Computed values

Ta4Ti2C3 (P31m) | PBEsol | density of states within about 0.2 eV of the Fermi level 0.813 states/eV per atom
CaSrBaB2O6 (Cm) | r2SCAN | volume 13.2 Å³ per atom
Mg2Cd2Te3S (Pm) | PBEsol | longitudinal speed of sound in a polycrystal 2.770 km/s | transverse speed of sound in a polycrystal 1.432 km/s | elastic Debye temperature 148.8 K
CdSiP2 (I-42d), +1% uniaxial strain along [100] | DD-PBE0 | computed band gap 1.87 eV [measured: unstrained CdSiP2 (I-42d): band gap = 2.2 eV]
SrYSi (I4/mmm) | LDA (remark: doubtful: it includes the strain energy of another functional's geometry) | formation energy -0.47 eV per atom
intermetallic Y3Ru2Ga (P4/mmm) | r2SCAN | resistivity from phonons at 300 K (in the basal plane) 9.902 μΩ cm | resistivity from phonons at 300 K (along c) 24.64 μΩ cm | electron-phonon coupling constant λ 0.346 | electrons' mean free path at 300 K 11.54 nm
Au2TiAl (Fm-3m) | EAM (force field) | lowest optical phonon at the zone centre (negative if imaginary) 79.48 cm⁻¹
Mg3BeS3Se (R3m) | PBEsol | bulk modulus 59 GPa
CaGeC (P4/nmm) | r2SCAN | volume 17.9 Å³ per atom
barium calcium sulfide (BaCa2S3) (Immm) | HSE06 (remark: without LO-TO splitting) | highest zone-center phonon frequency 250 cm⁻¹
intermetallic PtRuAl2 (Fm-3m) | PBEsol | formation energy -0.90 eV per atom
scandium aluminum oxide (Sc6Al2O) (Fm-3m) | rSCAN | volume 19.1 Å³ per atom
cadmium aluminum sulfide (CdAl2S4) (P-42m) | HSE06 | volume 22.6 Å³ per atom [measured: CdAl2S4 (I-4): volume = 22.82 Å³/atom (diffraction)]
intermetallic TaW2Mo (C2/m) | MS0 | volume 16.0 Å³ per atom
chalcopyrite InAgTe2, -2.4% (100) biaxial strain, out-of-plane dimension fixed | PBEsol | energy relative to the unstrained cell 12.01 meV/atom | mean in-plane stress, positive in tension -2.568 GPa
CaAlSi (Imma) | PBEsol | lattice constant a 5.382 Å | lattice constant b 5.482 Å | lattice constant c 7.709 Å | density 2.778 g/cm³ | mean distance to the nearest neighbour 2.859 Å
Sn3SeS5 (P3m1), +1.5% biaxial strain parallel to (0001) | rVV10 | volume 24.5 Å³ per atom
intermetallic ZrMnZn4 (F-43m) | PBEsol | lowest optical phonon at the zone centre (negative if imaginary) 94.97 cm⁻¹
magnesium zinc mercury sulfide (Mg3Zn2HgS6) (P3m1) | r²SCAN+rVV10 | mean electron effective mass 0.25 electron masses
ZrAuGa (P63mc) | LDA | computed band gap 0.00 eV
beryllium zinc sulfide (BeZn3S4) (I-42m) | M06 | computed smallest direct gap 4.571 eV
SeOF2 (P1), pressure: 2 GPa | r²SCAN+D3(BJ) | volume 14.6 Å³ per atom [measured: SeOF2 (Pca21) at ambient pressure: volume = 16.44 Å³/atom (diffraction)]
calcium indium bismuth antimonide (Ca3In6BiSb2) (C2/m) | HSE06 | formation energy -0.44 eV per atom
AuCu3In2 (Amm2) | PBEsol | resistivity at 300 K 8.1 μΩ cm